Simulation summary

Calculations on InGa2N3 (I-4m2) (+1.5% uniaxial strain along [001]) with GFN1-xTB (tight binding) yield an atomic volume of 14.2 Å3/atom.
Calculations on the Ca-Pt compound Ca4Pt (P2/m) with HSE06 hybrid DFT yield an atomic volume of 37.6 Å3/atom.
With PET-OMAD-S (machine-learned potential), we obtain for the Ti-Pd-Zn compound TiPd2Zn (I4/mmm) an atomic volume of 14.3 Å3/atom.
With vdW-DF-C09, we obtain for TlLiCu2Br4 (I222) an atomic volume of 25.9 Å3/atom.
With r2SCAN meta-GGA, we obtain for potassium silver antimonide (K3Ag3Sb2) (R-3m) an atomic volume of 31.1 Å3/atom.
Calculations on the Ca-Mg-Au-In compound CaMgAu2In2 (P-3m1) with r²SCAN+SOC yield an atomic volume of 22.2 Å3/atom.
Calculations on ZnIn2S2Se2 (P1) with HSE06 hybrid DFT yield an atomic volume of 26.1 Å3/atom.
With PET-OMat-S+D3(BJ) (machine-learned potential), we obtain for InPS4 (I222) an atomic volume of 25.1 Å3/atom. Experimentally, InPS4 (I-4) has a volume of 23.87 Å³/atom (diffraction).
Calculations on magnesium zinc sulfide (MgZn5S6) (P3m1) with SCAN+rVV10 (remark: doubtful: the cell isn't fully relaxed) yield an atomic volume of 19.7 Å3/atom.
Calculations on the Mg-Ir-Ga compound MgIr2Ga (P4/mmm) (biaxial ε∥ = -0.75%, (100) plane) with PET-OMAD-S (machine-learned potential) yield an atomic volume of 13.8 Å3/atom.
With vdW-DF-C09, we obtain for S3 Te1 W2 (Pm) an atomic volume of 19.6 Å3/atom.
Calculations on RbKCl2F2 (Cmcm) with r²SCAN+rVV10 yield an atomic volume of 22.7 Å3/atom.
With HSE12, we obtain for the Au-Pd compound Au3Pd2 (Immm) an atomic volume of 16.5 Å3/atom.
Calculations on Ge1 Mo1 Si1 (C2/c) with DFT (PBEsol) yield an atomic volume of 14.1 Å3/atom.
Calculations on indium gallium aluminum arsenide (InGa2Al2As5) (Imm2) with AM05 yield an atomic volume of 23.9 Å3/atom.
Calculations on zinc hafnium nitride (ZnHfN2) (P3m1) (uniaxially strained by +4.5% along [0001]) with r2SCAN meta-GGA yield an atomic volume of 12.4 Å3/atom.
Calculations on MgYAuAg (F-43m) with DFT-LDA yield an atomic volume of 19.4 Å3/atom.
With HSE06 hybrid DFT, we obtain for the Mn-Ni-Pt compound Mn2NiPt9 (P-3m1) (biaxial ε∥ = +2.4%, (0001) plane) (remark: doubtful) an atomic volume of 15.3 Å3/atom.
With PET-OMat-S (machine-learned potential), we obtain for HfTi2N2 (Immm) an atomic volume of 12.5 Å3/atom.
Calculations on C1 Hf1 Te1 Zr1 (P-6m2) with r2SCAN meta-GGA yield an atomic volume of 17.9 Å3/atom.
With r2SCAN meta-GGA, we obtain for Co2 Ni1 P6 Si3 (C2) an atomic volume of 16.5 Å3/atom.
With vdW-DF2, we obtain for tungsten oxide (WO2) (R3m) an atomic volume of 12.4 Å3/atom. When WO2 (P21/c) is measured, the volume is 11.09 Å³/atom (diffraction).
With PET-OMAD-S (machine-learned potential), we obtain for As1 B4 P1 Sb2 (R3m) an atomic volume of 15.1 Å3/atom.
Calculations on Ba2CaTe3 (P-3m1) with DFT (PBEsol) yield an atomic volume of 38.1 Å3/atom.
With r2SCAN meta-GGA, we obtain for the Y-Ni-In compound YNi4In (F-43m) an atomic volume of 14.2 Å3/atom.
Calculations on Ba1 F1 Si1 (R-3m) with r2SCAN meta-GGA yield an atomic volume of 23.0 Å3/atom.
With DFT (PBEsol), we obtain for lanthanum carbide (La2C) (P-3m1) an atomic volume of 26.3 Å3/atom.
Calculations on Ga3 In1 P1 Sb3 (P3m1) (uniaxially strained by -3% along [1-100]) with HSE06 hybrid DFT yield an atomic volume of 27.7 Å3/atom.
Calculations on W4Si3Ge5 (Imm2) (at 15 GPa) with PET-OMAD-S (machine-learned potential) yield an atomic volume of 13.4 Å3/atom.
With PET-OMat-S (machine-learned potential), we obtain for the Nb-Pt compound Nb2Pt (P4/nmm) an atomic volume of 17.6 Å3/atom.
Calculations on the Ta-Pt compound TaPt (P4/nmm) with MS-PBEl yield an atomic volume of 16.4 Å3/atom.
With HSE06 hybrid DFT, we obtain for the Pd-Ni-Al compound PdNi2Al (P4/mmm) (uniaxially strained by -1% along [001]) an atomic volume of 12.7 Å3/atom.